{"formula": "magnesiochromite (MgCr2O4)", "experiment": "MgCr2O4 (Fd-3m): band gap = 3.47 eV (nanostructure, UV-vis absorbance)", "xc": "PBE0", "calculated VBM–CBM gap [eV]": 5.5}
{"formula": "RbPb2Br5", "sg": "I4/mcm, #140", "case": "structure from r2SCAN with the rVV10 vdW correction", "experiment": "optical gap = 3.42 eV (polarized optical absorption edge)", "xc": "LC-ωPBE", "calculated VBM–CBM gap [eV]": 8.4}
{"formula": "BaPd(IO3)4", "sg": "P1, #1", "experiment": "band gap = 1.97 eV (UV-vis diffuse reflectance)", "xc": "HSE06, corrected for spin-orbit coupling", "calculated VBM–CBM gap [eV]": 3.9}
{"formula": "NaV2O4", "sg": "C2/c, #15", "xc": "r2SCANh", "calculated VBM–CBM gap [eV]": 1.2}
{"formula": "chalcopyrite CuGaS2", "sg": "I-42d, #122", "case": "r2SCAN-optimized structure", "experiment": "band gap = 2.38 eV (chalcopyrite, 298 K)", "xc": "PBE0", "calculated VBM–CBM gap [eV]": 2.8}
{"formula": "A15-type V3Ge", "experiment": "band gap = 0 eV (A15, a metal, no gap)", "xc": "r2SCANh", "calculated VBM–CBM gap [eV]": 0.0}
{"formula": "NaCl-type YbS", "case": "at the HSE06 geometry", "experiment": "optical gap = 0.98 eV (optical spectroscopy)", "xc": "r2SCAN with spin-orbit coupling", "calculated VBM–CBM gap [eV]": 0.0}
{"formula": "defect chalcopyrite HgGa2Se4", "case": "structure from r2SCAN with the rVV10 vdW correction", "experiment": "band gap = 1.95 eV (300 K, unpolarized, optical absorption)", "xc": "QSGW", "calculated VBM–CBM gap [eV]": 2.5}
{"formula": "kesterite-type Cu2ZnSnS4", "xc": "PBE", "calculated VBM–CBM gap [eV]": 0.1}
{"formula": "FeTe2O5Br", "sg": "P2_1/c, #14", "xc": "AM05", "calculated VBM–CBM gap [eV]": 0.8}
{"formula": "marcasite-type FeSe2", "sg": "Pnnm, #58", "experiment": "band gap = 1.0 eV (orthorhombic)", "xc": "HSE06", "calculated VBM–CBM gap [eV]": 1.9}
{"formula": "alpha-quartz GeO2", "sg": "P3121", "experiment": "band gap = 6.6 eV (hexagonal, quartz type)", "xc": "PBE0", "calculated VBM–CBM gap [eV]": 6.2}
{"formula": "CdSiP2", "sg": "I-42d, #122", "experiment": "band gap = 2.2 eV", "xc": "HSE06+D3", "calculated VBM–CBM gap [eV]": 1.9}
{"formula": "BaMn2As2", "sg": "I4/mmm, #139", "case": "r2SCAN-optimized structure", "experiment": "band gap = 0.86 eV (single crystal, infrared transmission)", "xc": "PBE0", "calculated VBM–CBM gap [eV]": 1.7}
{"formula": "cubic AlAs", "case": "r2SCAN-optimized structure", "experiment": "band gap = 2.2 eV (0 K)", "xc": "HSE06", "calculated VBM–CBM gap [eV]": 2.1}
{"formula": "2H-WSe2", "sg": "P6_3/mmc, #194", "experiment": "band gap = 1.2 eV (layer-type)", "xc": "HSE06, corrected for spin-orbit coupling", "calculated VBM–CBM gap [eV]": 1.6}
{"formula": "Ba9SrTi10O30", "sg": "P4, #75", "xc": "PBE+D3", "calculated VBM–CBM gap [eV]": 1.9}
{"formula": "pyrochlore Sn2Ta2O7", "xc": "LDA", "calculated VBM–CBM gap [eV]": 1.5}
{"formula": "half-Heusler HfCoSb", "xc": "BEEF-vdW", "calculated VBM–CBM gap [eV]": 1.1}
{"formula": "La2Ti2O7", "sg": "P21", "case": "on the r2SCAN structure", "experiment": "optical gap = 4.0 eV", "xc": "DD-r2SCANH with spin-orbit coupling", "calculated VBM–CBM gap [eV]": 5.0}
{"formula": "1T-GeI2", "case": "structure from r2SCAN with the rVV10 vdW correction", "experiment": "band gap = 2.59 eV (optical measurement)", "xc": "DD-RSH-CAM with spin-orbit coupling", "calculated VBM–CBM gap [eV]": 2.7}
{"formula": "Ru2VGe", "sg": "Fm-3m, #225", "xc": "vdW-DF-cx", "calculated VBM–CBM gap [eV]": 0.0}
{"formula": "CsPbI2Br", "sg": "Pnma, #62", "xc": "HSE06, corrected for spin-orbit coupling", "calculated VBM–CBM gap [eV]": 1.3}
{"formula": "K3CdB5O10", "sg": "P21/c", "case": "on the r2SCAN structure", "xc": "CAM-B3LYP", "calculated VBM–CBM gap [eV]": 8.8}
{"formula": "hashemite (BaCrO4)", "experiment": "band gap = 2.63 eV", "xc": "r2SCAN0", "calculated VBM–CBM gap [eV]": 5.6}
{"formula": "B1 NaI", "case": "structure from r2SCAN with the rVV10 vdW correction", "experiment": "band gap = 5.9 eV (300 K, Tl-activated scintillator)", "xc": "HSE06, changed by as much as spin-orbit coupling changes the semilocal one", "calculated VBM–CBM gap [eV]": 4.5}
{"formula": "orthorhombic ZnGeN2", "sg": "Pna2_1, #33", "case": "r2SCAN-optimized structure", "experiment": "band gap = 3.3 eV (orthorhombic, direct)", "xc": "G0W0@r2SCAN", "calculated VBM–CBM gap [eV]": 3.5}
{"formula": "NaLuS2", "sg": "R-3m, #166", "xc": "B3LYP", "calculated VBM–CBM gap [eV]": 3.8}
{"formula": "rocksalt SmTe", "case": "4f electrons treated as valence", "experiment": "band gap = 0.63 eV (cubic, 4f-5d transition)", "xc": "r2SCAN0", "calculated VBM–CBM gap [eV]": 1.3}
{"formula": "trirutile ZnTa2O6", "experiment": "ZnTa2O6 (Pbcn): band gap = 4.36 eV", "xc": "HSE06+D3", "calculated VBM–CBM gap [eV]": 4.6}
{"formula": "ilmenite-type CoTiO3", "experiment": "band gap = 2.36 eV (powder, UV-vis absorption)", "xc": "r2SCANh", "calculated VBM–CBM gap [eV]": 2.9}
{"formula": "o-SiP", "experiment": "band gap = 1.71 eV", "xc": "r2SCAN+rVV10", "calculated VBM–CBM gap [eV]": 1.4}